Simulation summary

cubic CuGeAs (space group F-43m, cubic) was studied in DFT-PBE (remark: without LO-TO splitting), where its maximum zone-center phonon frequency (no LO-TO splitting) equals 145 cm⁻¹.
tetradymite-type Sb<sub>2</sub>SeTe<sub>2</sub> (space group R-3m, rhombohedral) (+3.6% uniaxial strain along [0001], other dimensions held) was studied in DFT (LDA) (remark: without LO-TO splitting), where its maximum zone-center phonon frequency (no LO-TO splitting) equals 181 cm⁻¹. As measured, unstrained Sb2SeTe2 (rhombohedral tetradymite-type, R-3m) has a highest zone-centre phonon of 168 cm⁻¹ (300 K, polarised micro-Raman).
Within DFT-PBE, alpha-PbO2-type TiO<sub>2</sub> (+0.8% uniaxial strain along [001]) (remark: without LO-TO splitting) is found to have a maximum zone-center phonon frequency (no LO-TO splitting) of 782 cm⁻¹. Experiment gives unstrained TiO2 (rutile, P42/mnm) a highest zone-centre phonon of 826 cm⁻¹ (Raman).
Cd2SeTe (space group P3m1) (+2.25% biaxial strain in the (0001) plane, other dimensions held) was studied in DFT-PBE (remark: without LO-TO splitting), where its maximum zone-center phonon frequency (no LO-TO splitting) equals 155 cm⁻¹.
Within DFT-PBEsol, orthorhombic Pb<sub>3</sub>ZrTi<sub>2</sub>O<sub>9</sub> (space group Cmmm, orthorhombic) (remark: without LO-TO splitting) is found to have a maximum zone-center phonon frequency (no LO-TO splitting) of 797 cm⁻¹.
Within rev-vdW-DF2, half-Heusler TiNiSn (space group F-43m) (+0.75% biaxial strain in the (001) plane) (remark: without LO-TO splitting) is found to have a maximum zone-center phonon frequency (no LO-TO splitting) of 241 cm⁻¹. When unstrained TiNiSn (F-43m) is measured, the highest zone-centre phonon is 255 cm⁻¹ (Raman spectroscopy).
cubic Na<sub>2</sub>MoO<sub>4</sub> (space group Fd-3m, cubic) (+1% uniaxial strain along [001]) was studied in DFT (r2SCAN) (remark: without LO-TO splitting), where its maximum zone-center phonon frequency (no LO-TO splitting) equals 908 cm⁻¹. Experiment gives unstrained Na2MoO4 (cubic spinel, Fd-3m) a highest zone-centre phonon of 888 cm⁻¹ (powder, 300 K, Raman spectroscopy).
Within PBE+D3(BJ), AlN (+1.6% biaxial strain in the (10-10) plane) (remark: without LO-TO splitting) is found to have a maximum zone-center phonon frequency (no LO-TO splitting) of 705 cm⁻¹. Experiment gives AlN (F-43m) a highest zone-centre phonon of 646 cm⁻¹ (film, infrared spectroscopic ellipsometry).
Within PET-MAD-S 1.6 (machine-learned potential), trigonal In<sub>4</sub>GaAlN<sub>6</sub> (space group P3m1, trigonal) (remark: without LO-TO splitting) is found to have a maximum zone-center phonon frequency (no LO-TO splitting) of 775 cm⁻¹.
Within MACE-MPA-0 (machine-learned potential), tetragonal HfTaB<sub>2</sub> (space group P4/mmm, tetragonal) (remark: without LO-TO splitting) is found to have a maximum zone-center phonon frequency (no LO-TO splitting) of 554 cm⁻¹.
Within DFT-PBEsol, rock-salt CsCl (space group Fm-3m, cubic) (-2% uniaxial strain along [110]) (remark: without LO-TO splitting) is found to have a maximum zone-center phonon frequency (no LO-TO splitting) of 102 cm⁻¹. Measurements on CsCl (Pm-3m) find a highest zone-centre phonon of 101 cm⁻¹ (film, far-infrared transmission).
rhombohedral InGa<sub>6</sub>As<sub>7</sub> (space group R3m, rhombohedral) was studied in PET-MAD-S 1.6+D3(BJ) (machine-learned potential) (remark: without LO-TO splitting), where its maximum zone-center phonon frequency (no LO-TO splitting) equals 280 cm⁻¹.